Computed values

PET-OMAD-S (machine-learned potential) gives ferroelectric orthorhombic HfO₂ a volume per atom of 10.9 Å³ per atom. When HfO2 (P21/c) is measured, the volume is 11.53 Å³/atom (diffraction).

PET-OMAD-S+D3(BJ) (machine-learned potential) predicts that Li2NbBiO6 (R-3) (+0.75% uniaxial strain along [0001]) has a volume per atom of 11.0 Å³ per atom.

r²SCAN gives Ti₃Pb (P6₃/mmc, #194) (+1.2% equibiaxial strain in (0001)) a volume per atom of 18.7 Å³ per atom.

PET-MAD-S 1.6 (machine-learned potential) predicts that Al₂NAs (R3m, #160) has a volume per atom of 15.9 Å³ per atom.

SevenNet-l3i5 (machine-learned potential) predicts that TlSe-type InTe (pressure: 8 GPa) has a volume per atom of 26.5 Å³ per atom. In the lab, InTe (Fm-3m) at ambient pressure shows a volume of 29.22 Å³/atom (diffraction).

GGA-PBEsol predicts that Al3GaSb4 (P-43m) (+1% biaxial strain in the (001) plane) has a volume per atom of 29.4 Å³ per atom.

CHGNet 0.3.0 (machine-learned potential) predicts that monoclinic AlNbO₄ has a volume per atom of 12.2 Å³ per atom.

PET-OMat-S (machine-learned potential) predicts that HfVO₄ (Cmmm, #65) (+2.25% strain applied along the [001] axis) has a volume per atom of 11.6 Å³ per atom.

PET-OMat-S (machine-learned potential) predicts that MnFeCo₂Ni₄ (C2/m, #12) (-1.2% strain applied along the [001] axis) has a volume per atom of 11.1 Å³ per atom.

LAK gives BAl₃N₄ (P4̄3m, #215) a volume per atom of 9.3 Å³ per atom.

GGA-PBEsol predicts that ScInAlN₃ (Imm2, #44) has a volume per atom of 10.7 Å³ per atom.

GGA-PBE gives InGaAl2O6 (R3) (at 4 GPa) a volume per atom of 9.9 Å³ per atom.